DFT-PBEsol predicts that a neutral Se monovacancy (site 3 of 3) in a sheet of Ge2SSe3 (cell size N_atoms = 36) has an electronic DOS in a window of about ±0.4 eV centered on the Fermi energy of 0.220 states/eV per atom.

SCAN predicts that Ge4Te3Se (space group R3m) (remark: doubtful: it includes the strain energy of another functional's geometry) has an E_mix (ref. GeTe and GeSe, both R3m) of 8.602 meV/atom.

PBEsol+D3(BJ) gives a Se substitutional on S in stannite copper cadmium tin sulfide (1/16 substitution) a computed max. energy gap near EF of 0.384 eV and a computed ε(lowest unoccupied) − ε(highest occupied) of 0.000 eV. Experimentally, undoped Cu2CdSnS4 (stannite, I-42m) has a band gap of 1.29 eV (direct).

PET-MAD-S 1.6 (machine-learned potential) gives Ta3Ti (space group Cmmm) a cell volume per atom of 18 Å^3/atom.

rev-vdW-DF2 predicts that a 2D form of MoSeTe (space group P-3m1) (2 layers thick) has an ionisation energy of 5.7 eV.

PET-OMat-S (machine-learned potential) predicts that HfZrN2I2 (space group R3m) (remark: doubtful: it includes the strain energy of another functional's geometry) has a heat of formation of -1.5 eV/atom.

DFT-PBEsol predicts that the (1 1 1) surface plane of Ni (nickel) (film thickness 4.1 Å) has a net spin moment of 0.7 Bohr magnetons per atom.

DFT-PBE gives a neutral Zr monovacancy (site 1 of 2) in HfZr3O8 (space group Pmm2) (cell size N_atoms = 24) a net magnetic moment of the simulation cell (spin only) of 3.999 Bohr magnetons and a maximum site-projected spin moment of 0.581 Bohr magnetons.

DFT-PBEsol predicts that a neutral O monovacancy in Li8PbO6 (octalithium plumbate) (space group R-3) (cell size N_atoms = 30) has a computed max. energy gap near EF of 1.470 eV and a computed ε(lowest unoccupied) − ε(highest occupied) of 1.470 eV.

HSE06@PBE predicts that a 2D form of Hf2ZrS3Se3 (space group Cm) (2 layers thick) has a computed VBM–CBM gap of 1.4 eV.

DFT (LDA) gives a Li substitutional on Cd in CdZn7S8 (space group P3m1) (1/4 substitution) (remark: doubtful: the moment doesn't fit the electron count, so bands are partly filled on this k-mesh) a net magnetic moment of the simulation cell (spin only) of 0.555 Bohr magnetons and a maximum site-projected spin moment of 0.101 Bohr magnetons.

DFT (r2SCAN) gives the (0 0 1) surface plane of wulfenite (lead molybdate) (space group I4_1/a) (film thickness 9.0 Å) an ionisation energy of 7.2 eV.

HSE06@PBE predicts that a B1 rubidium hydride(1 1 0) slab (film thickness 10.5 Å) has a computed smallest direct gap of 3.330 eV. Measurements on bulk RbH (Fm-3m) find a band gap of 4.91 eV (powder, optical transmission).

r2SCAN+rVV10 predicts that a 2D form of GeSb2SeTe3 (space group R3m) (1L nanosheet) (remark: doubtful) has an ionisation energy of 5.2 eV.

DFT (r2SCAN) predicts that BaSrTi2O6 (BST50) (space group Fm-3m) (remark: doubtful: it includes the strain energy of another functional's geometry) has an E_mix (ref. SrTiO3 and BaTiO3, both Pm-3m) of 7.608 meV/atom.

rev-vdW-DF2 gives a thin film exposing the (11-20) face of AlBN2 (ca. 7 Å thick, outermost nitrogen exchanged for phosphorus) a computed VBM–CBM gap of 1.7 eV.

DFT (r2SCAN) predicts that a Na substitutional on Ba in cubic barium chloride (1/8 substitution) has a net magnetic moment of the simulation cell (spin only) of 0.974 Bohr magnetons and a maximum site-projected spin moment of 0.078 Bohr magnetons.

PET-OMat-S (machine-learned potential) gives the (110) surface of chalcopyrite CuGaSe2 (space group I-42d) (7.9 Å film) a γ_surf of 0.3 J/m².

DFT-PBE predicts that beta-tin nitride has a G_VRH of 34.44 GPa, a VRH-averaged elastic modulus E of 93.33 GPa, a stiffness matrix element C11 of 142.4 GPa, a stiffness matrix element C12 of 96.88 GPa, a stiffness matrix element C13 of 63.68 GPa and a stiffness matrix element C33 of 240.1 GPa. When Sn3N4 (γ, spinel, Fd-3m) is measured, the shear modulus is 64 GPa (nanoindentation).

hybrid DFT (HSE06) predicts that a 2D form of GeTiO3 (space group R-3) (1L nanosheet) has an ionisation energy of 6.4 eV.

DFT-PBE gives the (1 1 0) surface plane of Pd (palladium) (film thickness 5.6 Å) a γ_surf of 1.7 J/m². Measurements on Pd (fcc, Fm-3m) find a mean surface energy of 2.1 J/m².

DFT (r2SCAN) gives a C substitutional on N (site 1 of 5) in Sc5Al3N8 (space group P-6m2) (with 4.17% carbon) a net magnetic moment of the simulation cell (spin only) of 1 Bohr magnetons and a maximum site-projected spin moment of 0.349 Bohr magnetons.

DFT-PBEsol predicts that Co3Au (space group Pm-3m) has a stiffness matrix element C12 of 165.0 GPa, a stiffness matrix element C44 of 138.3 GPa, a maximum site-projected spin moment of 1.683 Bohr magnetons, a Poisson's ratio from the Hill-averaged bulk and shear moduli of 0.285, a polycrystalline P-wave velocity of 5.268 km/s and an aggregate shear-wave velocity VS of 2.887 km/s.

MACE-MPA-0 (machine-learned potential) predicts that SnS2 (space group I-42d) has a cell volume per atom of 30 Å^3/atom.

DFT-PBEsol predicts that Cu3Au-type MnNi3 has a unit-cell parameter a of 3.505 Å, a crystallographic density Dx of 8.909 g cm⁻³, a mean distance to the closest neighbouring atom of 2.478 Å and a minimum distance between any two atoms of 2.478 Å. In the lab, it shows a = 3.59 Å (L1_2).

DFT (LDA) gives a sheet of MnNiSe2 (space group R3m) (2 layers) an electronic DOS in a window of about ±0.2 eV centered on the Fermi energy of 0.508 states/eV per atom, an electron spin polarization in an energy window around EF of 53.45 % and a maximum site-projected spin moment of 3.605 Bohr magnetons.

DFT-PBE gives Al4SiO8 (space group C2/m) a unit-cell parameter a of 11.90 Å, a b lattice parameter of 2.884 Å, a cell length c of 9.116 Å, a crystallographic density Dx of 3.442 g cm⁻³, a mean distance to the closest neighbouring atom of 1.779 Å and a lattice angle β of the conventional cell of 125.5 degrees. Experimentally, Al4SiO8 (2:1 mullite, Pbam) has a density of 3.125 g/cm³ (298 K, X-ray diffraction).

MACE-MPA-0 (machine-learned potential) gives the (101) surface of Pt2Si (space group I4/mmm) (9.9 Å film) (remark: doubtful) a γ_surf of 1.4 J/m².

MACE-MPA-0 (machine-learned potential) gives VNbO4 (space group P-42_1m) a cell volume per atom of 12 Å^3/atom.

PET-MAD-S 1.6 (machine-learned potential) predicts that PbSi2N4 (space group Pm) has a K0 of 151 GPa.

DFT-PBE gives F substituting for O (next to 1 Nb and 1 Ti) in Pb2TiNbO6 (space group P4/mmm) (1 in 18) (remark: doubtful: it includes the strain energy of another functional's geometry) a ΔE_sub of 0.2 eV.

DFT-PBE predicts that HfZrGe4Si2O16 (space group C2/m) has a reciprocal of the direction-averaged inverse hole effective mass of 1.710 m_e.